Simulation summary

SnGeS2, sheet, -0.75% uniaxial strain in its plane, at right angles to a shortest lattice vector / HSE06@PBE / computed direct gap E_g,dir: 1.992 eV
germanium diselenide (P42/nmc, no. 137), at the lattice parameters of GeS2 / PBE+D3 / computed direct gap E_g,dir: 0.382 eV [lab value: unstrained GeSe2 (P21/c): band gap 2.74 eV (at an unstated temperature)]
Hf2SnSiO8 (I-4m2, no. 119), under biaxial strain of +2% in the (100) plane / r²SCAN / computed direct gap E_g,dir: 3.565 eV
BiSbSe3, 2D form, biaxial strain ε_∥ = -1.2% / GGA-PBEsol / computed direct gap E_g,dir: 1.071 eV
As2SiTeO8 (Pm) / HSE06@PBE / computed direct gap E_g,dir: 3.195 eV
Zr3SSe5, 2D form, at the lattice parameters of Pt3SSe5 / HSE / computed direct gap E_g,dir: 1.231 eV
Pb2Ge2Se3Te (Pm) / HSE06@PBE / computed direct gap E_g,dir: 0.916 eV
KLaTi2O6 (P4/mmm) / vdW-DF-C09 / computed direct gap E_g,dir: 2.097 eV
Na5LiS6 (Amm2, no. 38), (010) in-plane biaxial strain of +2.4%, no out-of-plane cell relaxation / WC / computed direct gap E_g,dir: 1.431 eV
MgZnSn2O6 (R3) / HSE / computed direct gap E_g,dir: 3.998 eV
CdPtH6 (R-3), at 1.5 GPa / LDA / computed direct gap E_g,dir: 2.110 eV
ilmenite lithium niobate / PBE0@PBE / computed direct gap E_g,dir: 6.631 eV [lab value: LiNbO3 (R3c): smallest direct gap 4.12 eV (optical absorption)]
ZnCdIn4Se8 (C2, no. 5), [001] axis strained uniaxially by +0.5% / LDA / computed direct gap E_g,dir: 0.872 eV
SnSi5 (P3m1, no. 156), (0001) in-plane biaxial strain of +2.4%, no out-of-plane cell relaxation / GGA-PBEsol / computed direct gap E_g,dir: 0.205 eV
RuFeSe4 (P2/m, no. 10) / HSE / computed direct gap E_g,dir: 2.012 eV
ordered Ga0.2Al0.8P (Imm2, no. 44), at 0.5 GPa / HSE06@PBE / computed direct gap E_g,dir: 2.330 eV
SrTiO3 (Amm2), -0.8% uniaxial strain along [100] / HSE (remark: doubtful: the cell may not be fully relaxed) / computed direct gap E_g,dir: 3.892 eV [lab value: unstrained SrTiO3 (perovskite, Pm-3m): smallest direct gap 3.75 eV (ellipsometry)]
InScO3 (P3m1, no. 156), (11-20) in-plane biaxial strain of +2.4%, no out-of-plane cell relaxation / HSE / computed direct gap E_g,dir: 3.330 eV
La4Y2O9 (R3, no. 146), under biaxial strain of -1% in the (0001) plane / B3LYP+D3(BJ)-ATM / computed direct gap E_g,dir: 6.096 eV
NaMgSb (P4/nmm, no. 129), at the lattice parameters of NaMgBi / GGA-PBEsol / computed direct gap E_g,dir: 1.004 eV
MgSnO2 (P4mm, no. 99), at 6 GPa / r²SCAN+D3(BJ) / computed direct gap E_g,dir: 1.982 eV
Ge2Sb2S5 (Cm, no. 8) / mBJ / computed direct gap E_g,dir: 0.502 eV
Cs2HgTe2 (Pbam, no. 55) / HSE06@PBE / computed direct gap E_g,dir: 2.559 eV
GeBi2SeTe3, 2D form / r²SCAN / computed direct gap E_g,dir: 0.636 eV